Calculated properties

## LaAuGa2 (R-3m), -3% biaxial strain in the (0001) plane
PET-MAD-S 1.6 (machine-learned potential) results
cell volume per atom: 21.3 Å^3/atom

## AgIn (#12)
GGA-PBEsol results
cell volume per atom: 20.2 Å^3/atom

## B19 TiPt (#51)
SCAN+rVV10 results
cell volume per atom: 15.0 Å^3/atom
expt.: TiPt (Pm-3m): volume = 16.26 Å³/atom (diffraction)

## TiNb2Ni2Ru (I4/mmm)
HSE12s results
cell volume per atom: 14.1 Å^3/atom

## Sr3AsBr3 (#221)
PET-OMAD-S+D3(BJ) (machine-learned potential) results
cell volume per atom: 32.4 Å^3/atom

## ordered CdS0.25Se0.5Te0.25 (#10)
PET-MAD-S 1.6 (machine-learned potential) results
cell volume per atom: 23.6 Å^3/atom

## ScNiAl2 (Cmcm)
GGA-PBEsol results
cell volume per atom: 15.6 Å^3/atom

## Y3IrAg2 (P-3m1)
LDA results
cell volume per atom: 20.9 Å^3/atom

## ordered Zr0.5Ti0.5SeS (#10)
SCAN+rVV10 results
cell volume per atom: 22.4 Å^3/atom

## ordered Mg0.75Hg0.25Te (#215), -1.5% uniaxial strain along [001]
AM05 results
cell volume per atom: 33.9 Å^3/atom

## rock-salt PbSe (Fm-3m), +2.4% biaxial strain in the (110) plane
HSE06 results
cell volume per atom: 30.3 Å^3/atom
expt.: unstrained PbSe (Fm-3m): volume = 28.71 Å³/atom (diffraction)

## ordered TiGe0.5Si1.5 (#25)
r²SCAN results
cell volume per atom: 14.5 Å^3/atom

## BeInAlTeSe3 (P1)
r²SCAN results
cell volume per atom: 26.0 Å^3/atom

## InBiO4 (#65), -0.75% biaxial strain in the (001) plane
HSE06 results
cell volume per atom: 13.1 Å^3/atom

## alpha-PbO2-type germanium(IV) oxide
PET-MAD-S 1.6 (machine-learned potential) results
cell volume per atom: 9.1 Å^3/atom
expt.: GeO2 (P42/mnm): volume = 9.21 Å³/atom (diffraction)

## Ag2InSnSb2 (#160), -0.75% uniaxial strain along [0001]
r²SCAN results
cell volume per atom: 25.7 Å^3/atom

## Ta2AgBr12 (#2)
HSE06+D3(BJ) results
cell volume per atom: 28.8 Å^3/atom

## CTi2 (P-3m1)
TM results
cell volume per atom: 13.1 Å^3/atom

## Y3BiSe4F4 (#156)
HSE06+D3(BJ) results
cell volume per atom: 18.5 Å^3/atom

## RuTaCN (#38)
r²SCAN results
cell volume per atom: 10.5 Å^3/atom

## Sn3S5Se (#156)
r²SCAN+D3(BJ) results
cell volume per atom: 22.9 Å^3/atom

## CaInCl3 (#63)
GGA-PBEsol results
cell volume per atom: 27.3 Å^3/atom

## Cs3Au2I (Immm)
MS1 results
cell volume per atom: 55.1 Å^3/atom

## WV3C4 (#38)
r²SCAN+SOC results
cell volume per atom: 11.7 Å^3/atom